DFT results

| compound | symmetry | measured | functional | volume [Å³/atom] |
|---|---|---|---|---|
| ScZn2 | P-62m | - | DFT (PBEsol) | 17 |
| zinc-blende BP | F-43m | volume 11.77 Å³/atom (diffraction) | PET-OMat-S (machine-learned potential) | 12 |